Within PBEsol, Ba3SSe2 (space group Immm, No. 71) (remark: without LO-TO splitting) is found to have a highest zone-center phonon frequency of 177 cm⁻¹.
Within SOGGA, AgSiP (space group R3m) (remark: without LO-TO splitting) is found to have a highest zone-center phonon frequency of 539 cm⁻¹.
Hg2Zn2Se3Te (space group R3m, No. 160) was studied in Stillinger-Weber (force field) (remark: without LO-TO splitting), where its highest zone-center phonon frequency equals 307 cm⁻¹.
Within r2SCAN+D3(BJ)-ATM, BaBiSbO6 (space group P312, No. 149) (remark: without LO-TO splitting) is found to have a highest zone-center phonon frequency of 643 cm⁻¹.
Within PBEsol, SrPdH6 (space group R-3m, No. 166) (under uniaxial strain of -2.25% in the [0001] direction, other dimensions fixed) (remark: without LO-TO splitting) is found to have a highest zone-center phonon frequency of 1974 cm⁻¹.
CsNaCdS2 (space group P3m1) was studied in PET-MAD-S 1.6 (machine-learned potential) (remark: without LO-TO splitting), where its highest zone-center phonon frequency equals 279 cm⁻¹.
Within MACE-MPA-0 (machine-learned potential), Ti5Cu (space group P4/mmm, No. 123) (remark: without LO-TO splitting) is found to have a highest zone-center phonon frequency of 232 cm⁻¹.
Within EAM (force field), Ta3MoCo2 (space group Fmm2, No. 42) (remark: without LO-TO splitting) is found to have a highest zone-center phonon frequency of 316 cm⁻¹.
MgHg4STe4 (space group I-4m2, No. 119) ((001) biaxial strain, ε = -0.75%) was studied in N12 (remark: without LO-TO splitting), where its highest zone-center phonon frequency equals 259 cm⁻¹.
Within PET-OMAD-S (machine-learned potential), LaCu2Au (space group P4/mmm, No. 123) (remark: doubtful: it relaxed to a cell whose proportions differ from the given one's by over 8%; without LO-TO splitting) is found to have a highest zone-center phonon frequency of 151 cm⁻¹.
As measured, WSe2 (P63/mmc) has a highest zone-centre phonon of 310 cm⁻¹ (resonant Raman scattering). Within r2SCAN+D3(BJ), 2H-WSe2 (space group P63/mmc) (remark: without LO-TO splitting) is found to have a highest zone-center phonon frequency of 311 cm⁻¹.
Within PET-MAD-S 1.6+D3(BJ) (machine-learned potential), InSiS3 (space group P-31m, No. 162) ((0001) biaxial strain, ε = +0.5%) (remark: without LO-TO splitting) is found to have a highest zone-center phonon frequency of 612 cm⁻¹.